[HSE06@PBE] Ge2CO2 [I-4m2], under biaxial strain of -3% in the (001) plane, other dimensions fixed: calculated direct band gap = 2.938 eV
[PET-OMAD-S (machine-learned potential)] MoRe [Cmm2]: lowest optical-branch frequency at the BZ center (negative for an imaginary mode) = -28.30 cm^-1
[PBE] Nb2TiMoO8 [Pmmm] (remark: doubtful: it includes the strain energy of another functional's geometry): formation energy from the elements = -2.62 eV/atom
[PBEsol] ordered CdS0.6Se0.4 [R3m], -0.5% biaxial strain parallel to (11-20): a = 4.178 Å, length of lattice vector c = 51.13 Å, ρ = 5.231 g cm⁻³, average nearest-neighbour interatomic distance = 2.538 Å, shortest Se nearest-neighbour distance = 2.601 Å, first-shell Se bond distance (max.) = 2.629 Å
[rev-vdW-DF2] WV3SeTe7 [Pm], +1% biaxial strain in the (001) plane: volume per atom = 24.2 Å³/atom
[PBE] Ag [Fm-3m]: volume per atom = 17.8 Å³/atom [measured: volume = 17.06 Å³/atom (diffraction)]
[PET-OMAD-S+D3(BJ) (machine-learned potential)] Sc2GaAlN4 [P3m1]: c44 = 58.13 GPa, isotropic Poisson ratio (VRH) = 0.340, polycrystalline longitudinal sound velocity = 7.683 km s⁻¹, polycrystalline transverse sound velocity = 3.784 km s⁻¹, Debye temperature from elastic constants = 548.9 K
[PBE+D3(BJ)] W4S5Se3 [Pm], +1% biaxial strain in the (001) plane: volume per atom = 18.6 Å³/atom